{"formula": "zinc-blende GaSb", "sg": "F-43m", "xc": "r2SCAN+D4", "εs": 16, "expt.": "static permittivity = 15 (listed only as dielectric constant)"}
{"formula": "Ca3Ga3TaSi2O14", "sg": "P321", "xc": "r2SCANh", "εs": 23, "expt.": "static permittivity = 21.62 (along c, 295 K, free)"}
{"formula": "wolframite-type manganese molybdate", "sg": "P2/c", "xc": "PBE", "εs": 27, "expt.": "MnMoO4 (C2/m): static permittivity = 8.5 (ceramic, microwave frequency)"}
{"formula": "NaBrO3 (sodium bromate)", "sg": "P213", "xc": "HSEsol", "εs": 6, "expt.": "static permittivity = 5.7 (298 K, at 1 kHz, constant stress)"}
{"formula": "o-terbium manganite", "xc": "revPBE+D3", "εs": 22, "expt.": "static permittivity = 17.66 (single crystal, along b, 300 K, infrared reflectivity)"}
{"formula": "perovskite potassium magnesium fluoride", "sg": "Pm-3m", "xc": "r2SCAN+D3", "εs": 6, "expt.": "static permittivity = 5.39 (single crystal, infrared reflectivity at room temperature)"}
{"formula": "NdAlO3", "sg": "R-3c", "xc": "HSE06+D3", "εs": 21, "expt.": "static permittivity = 22.3 (perovskite, at microwave frequency)"}
{"formula": "NbSbO4", "sg": "Pna21", "xc": "HSE06+D3", "εs": 63}